Within DFT-PBE, SrMnPb2 in I4/mmm (remark: not the ground state) is found to have a density of states within about 0.2 eV of the Fermi level of 0.795 states/eV per atom, a spin polarisation near the Fermi level of -15.37 % and a largest spin moment on one atom of 3.764 μB.
monoclinic ScGaAl2N4 (scandium gallium aluminum nitride) in Cm (+2.4% biaxial strain in the (010) plane, other dimensions held) was studied in MACE-MPA-0 (machine-learned potential), where its energy relative to the unstrained cell equals 15.37 meV/atom and its mean in-plane stress, positive in tension equals 8.282 GPa.
Ti5Ge3 in P63/mcm (+2% biaxial strain in the (0001) plane) was studied in DFT-PBEsol, where its volume equals 16 Å³/atom. Experimentally, unstrained Ti5Ge3 (P63/mcm) has a volume of 16.06 Å³/atom (diffraction).
tetragonal SrCo2ZrO6 (strontium cobalt zirconium oxide) in P4/mmm (at 12 GPa) was studied in MACE-MPA-0 (machine-learned potential), where its volume equals 10 Å³/atom.